Simulation summary

Calculations on a (100) slab of ordered GaP0.6As0.4 [C2] (13.1 Å film) with HSE06@PBE yield a calculated band gap of 1.6 eV. Measurements on bulk GaP0.6As0.4 (alloy, F-43m) find a band gap of 2.1 eV (300 K).
Calculations on MgZn2Al2 [I4/mmm] with HSE06 yield a calculated band gap of 0.0 eV.
With rVV10, we obtain for a nanosheet of HfZrSSe3 [Cm] (1 layer) a calculated band gap of 0.6 eV.
Calculations on a (11-20) slab of Pd2CuIn [P3m1] (4.4 Å film) with HISS yield a calculated band gap of 0.0 eV.
Calculations on a (110) slab of Sc3Ni2Ga [P4/mmm] (9.0 Å film) with BEEF-vdW yield a calculated band gap of 0.0 eV.
With HSEsol, we obtain for the (100) surface of TaNb6Mo2 [C2/m] (14.6 Å film) a calculated band gap of 0.0 eV.
With HSE06, we obtain for a (100) slab of ordered In0.4Ga0.6Sb [I-4m2] (6.7 Å film) a calculated band gap of 0.5 eV. Experimentally, bulk In0.4Ga0.6Sb (alloy, F-43m) has a band gap of 0.4 eV (polycrystal, 300 K, electrical and optical).
Calculations on the (11-20) surface of BaMgAuZn [R3m] (9.4 Å film) with HSE06 yield a calculated band gap of 0.0 eV.
With r2SCAN, we obtain for the (10-10) surface of VMoSi [P-62m] (5.7 Å film) a calculated band gap of 0.0 eV.
Calculations on the (100) surface of HfIrGe [Pnma] (6.5 Å film) with HSE06 yield a calculated band gap of 0.0 eV. In the lab, bulk HfIrGe (Pnma) shows a band gap of 0 eV (a metal, no gap).
Calculations on Zn3Si2GeC3S3 [P31m] with HSE06 yield a calculated band gap of 2.4 eV.
With HSE06, we obtain for a (100) slab of La5GaSe4 [I4/m] (19.2 Å film) a calculated band gap of 0.0 eV.